At the PBEsol+SOC level, VPb$_2$I$_6$ [C2/m] shows a net magnetic moment μ of 0.33 μB per atom.

At the r²SCANh level, CaMgVI$_6$ [P312] (+2% biaxial strain parallel to (0001)) shows a net magnetic moment μ of 0.33 μB per atom.

According to BLYP+SOC, Rh5Co [P4/mmm] has a net magnetic moment μ of 0.00 μB per atom.

According to DFT-PBEsol, CrFe2Ni [P4/mmm] (at 2.5 GPa) (remark: doubtful) has a net magnetic moment μ of 0.44 μB per atom.

At the PBEsol+SOC level, CoPt$_3$ [C2/m] (+2.4% biaxial strain parallel to (001)) shows a net magnetic moment μ of 0.70 μB per atom. Measurements on unstrained Co0.25Pt0.75 (Pm-3m) find a saturation moment per atom of 0.61 μB.

According to DFT-r2SCAN, PdFe8 [I4/mmm] has a net magnetic moment μ of 2.48 μB per atom.

At the DFT-PBEsol level, Mo2MnVPt4 [Cmmm] shows a net magnetic moment μ of 0.27 μB per atom.

According to DFT-HSE06, AgMn$_2$GaSe$_4$ [I$\bar{4}$2m] (remark: not the ground state) has a net magnetic moment μ of 1.25 μB per atom.